DFT results

[r2SCAN+SOC] YHf2Zr3N6 (P-1), neutral N interstitial, 36-atom cell: density of states within about 0.4 eV of the Fermi level = 0.254 states/eV per atom
[HSE06] TiCoAs (Pnma), (010) surface, 5.5 Å film: work function = 4.32 eV
[r²SCAN] thortveitite-type In₂Ge₂O₇, Ru incorporated on the In sublattice (Ru_{In}), 1/6 substitution: substitution energy = 3.38 eV
[SevenNet-l3i5 (machine-learned potential)] A-type Y₂O₃ (10-11), 11.1 Å thin film: surface energy = 1.45 J/m2 [experimental value: Y2O3 (cubic, Ia-3): mean surface energy = 1.66 J/m² (surface enthalpy)]
[AM05] Sr₂NiCuP₂ (P-6m2) (remark: doubtful: it includes the strain energy of another functional's geometry): formation energy = -0.85 eV/atom
[r2SCAN+D3(BJ)-ATM] Mo₃VS₄Te₄ (Pm), I incorporated on the Te sublattice (I_{Te}) (site 3 of 4), 1/8 substitution: density of states within about 0.4 eV of the Fermi level = 0.416 states/eV per atom
[HSE06] layered antiperovskite Na₄OI₂ (100), 4.6 Å thin film: computed band gap = 3.33 eV
[HSE06] HfFeP (Pnma), As substituting for P, 1 in 8: density of states within about 0.4 eV of the Fermi level = 0.316 states/eV per atom
[rev-vdW-DF2] Lu₂CCl₂ (R-3m), atomically thin sheet, 2 ML: electron effective mass = 0.30 m_e
[r2SCAN+D3(BJ)] Ag₂RhCl₆ (R-3), neutral Rh on the Ag site (Rh_{Ag}), calculated in a cell of 36 atoms: mean outward shift of the defect site's first shell of neighbours = -0.319 Å, largest shift of a host atom = 0.396 Å
[PBEsol] Al2WO6 (P-31m), (11-20) surface, 9.5 Å film: ionization potential = 7.44 eV
[r²SCAN] Hf₂GaC (11-20) (R-3m), 6.5 Å thin film: surface energy = 2.51 J/m2
[optPBE-vdW] MnFe₂Pt₄Ni₄ (Immm) (remark: doubtful: it includes the strain energy of another functional's geometry): formation energy = -0.16 eV/atom
[HSE06] AcCuTeO₆ (11-20) (P312), 10.4 Å thin film: ionization potential = 7.39 eV
[HSE06] MgScRhIn₃ (Pmma), La incorporated on the Sc sublattice (La_{Sc}), 1/4 substitution: density of states within about 0.4 eV of the Fermi level = 0.295 states/eV per atom
[PBEsol] Au₆Si (P4/mmm): density of states within about 0.4 eV of the Fermi level = 0.317 states/eV per atom
[HSE06] IrPtGe₂ (001) (P2₁/m), 6.2 Å thin film: work function = 4.53 eV
[r²SCAN] La₂SeSTe₄, neutral vacancy on the Se sublattice (V_{Se}) in a sheet, calculated in a cell of 32 atoms: height between the outermost atoms = 8.971 Å, mean outward shift of the defect site's first shell of neighbours = 0.090 Å, largest shift of a host atom = 0.152 Å
[HSE06] Si₂Se (Cmcm), atomically thin sheet, 1 monolayer: electron affinity = 4.45 eV
[r²SCAN] Zr3TaSe8, neutral Se vacancy (site 3 of 4) in a sheet, 36-atom cell, from the pure elements: formation energy = 2.71 eV
[SevenNet-0 (machine-learned potential)] NbMoAl₆ (C2/m): volume = 15.6 Å³/atom
[optB88-vdW] L12 Ni₃Fe: density of states within about 0.4 eV of the Fermi level = 0.866 states/eV per atom, spin polarisation near the Fermi level = -58.36 %, largest spin moment on one atom = 2.769 μB [experimental value: ordered moment = 2.97 μB (for Fe, neutron diffraction)]
[LDA] Cd₂STe (Cm), neutral vacancy on the Cd sublattice (V_{Cd}) (site 2 of 4), calculated in a cell of 32 atoms: computed widest gap near the Fermi level = 0.275 eV, computed gap between filled and empty levels = 0.000 eV
[HSE06] Mg₃VRh₄ (10-10) (R-3m), 5.0 Å thin film: computed band gap = 0.00 eV